Calculated properties

| formula | symmetry | system | method | remark | average volume per atom [Å3/atom] | measured |
|---|---|---|---|---|---|---|
| Ba2 Ga1 O6 Ta1 | Fm-3m | - | B1WC | - | 12.8 | - |
| Al3 As1 P2 | I-4m2 | +1% biaxial strain in the (001) plane | r²SCAN+D4 | - | 21.3 | - |
| C6 Si4 Ta1 Ti1 | P3m1 | +1.2% biaxial strain in the (10-10) plane | PET-OMAD-S (machine-learned potential) | - | 11.6 | - |
| yuanjiangite (AuSn) | - | -0.5% uniaxial strain along [11-20] | HSE06 | doubtful: differences from other cells or methods may come from unequal k-meshes, smearings or other settings | 23.0 | unstrained AuSn (P63/mmc): volume = 22.35 Å³/atom (diffraction) |
| ordered MgSe0.5Te0.5 | P3m1 | -1% biaxial strain in the (0001) plane | BLYP+D3(BJ) | - | 28.4 | - |
| Hg2 Se1 Te2 Zn1 | Imm2 | -1.2% uniaxial strain along [100] | HSE06 | - | 30.9 | - |
| Ca2NF | R-3m | - | BLYP | - | 16.3 | - |
| Ac1 F2 I1 | P-3m1 | -2.4% uniaxial strain along [1-100] | MACE-MPA-0+D3(BJ) (machine-learned potential) | - | 23.1 | - |
| Sr2Ag6Al3Ga | P-6m2 | - | SCAN+rVV10 | - | 20.1 | - |
| S2 Sb1 | C2/m | -1% biaxial strain in the (001) plane | PET-MAD-S 1.6+D3(BJ) (machine-learned potential) | - | 22.7 | - |
| Ag2ZnSiSSe3 | Cm | -2.4% biaxial strain in the (100) plane | LDA | - | 21.5 | - |
| Al1 As2 B1 | P-4m2 | - | rMS-RPBEl | - | 18.4 | - |
| LiRbHgTe | F-43m | - | r2SCAN | - | 32.3 | - |
| Al1 Ga2 Sb3 | I-4m2 | - | WC | - | 28.8 | - |
| Ag1 Pd5 Te1 | P4/mmm | - | PET-OMat-S (machine-learned potential) | - | 17.6 | - |
| ZrNb3C2N2 | P3m1 | - | r²SCAN+SOC | - | 11.6 | - |
| ordered In0.4Al0.6P | I-4m2 | - | r2SCAN | - | 22.4 | - |
| H4 Se1 Te3 Tl4 | P1 | - | r²SCAN+D3(BJ) | - | 28.8 | - |
| F3 H2 P1 | Cmcm | at 0.5 GPa | optB88-vdW | - | 10.6 | - |
| Ba1 Ni1 O6 Ru1 | P312 | - | SCAN+rVV10 | - | 13.7 | - |
| In2 N1 | R-3m | - | vdW-DF-cx | - | 17.6 | - |
| Co2 Gd2 Mn1 | Immm | - | HISS | not the ground state; doubtful: it relaxed to a cell whose proportions differ from the given one's by over 8% | 22.7 | - |
| Ga3 N5 Ti2 | Imm2 | - | PET-MAD-S 1.6 (machine-learned potential) | - | 11.7 | - |
| Ag1 Al3 Ti2 | Cmmm | -1.5% biaxial strain in the (010) plane | PBEsol | - | 15.5 | - |
| L12 Pt3Sn | Pm-3m | +0.5% biaxial strain in the (111) plane | rMS-RPBEl | - | 16.1 | unstrained Pt3Sn (Pm-3m): volume = 16.00 Å³/atom (diffraction) |
| ordered Mg1.5Zn1.5Y2Mn | I4/mmm | - | PET-OMat-S (machine-learned potential) | - | 21.7 | - |
| Ba4SeTe3 | Pmmm | - | PBEsol | - | 40.2 | - |
| Ir3 Mo1 | P63/mmc | - | HSE06 | - | 14.1 | volume = 14.29 Å³/atom (diffraction) |
| FeSi-type CoSi | - | -1.2% uniaxial strain along [110] | r2SCAN | - | 10.5 | - |
| ordered Zr1.5Ti1.5Te2 | Amm2 | - | r²SCAN+D3(BJ) | - | 23.6 | - |
| Al1 N3 Sc1 Y1 | P-3m1 | - | r2SCAN | - | 11.4 | - |
| MgO | Fm-3m | +2.4% biaxial strain in the (110) plane | PBEsol | - | 9.7 | unstrained MgO (Fm-3m): volume = 9.34 Å³/atom (diffraction) |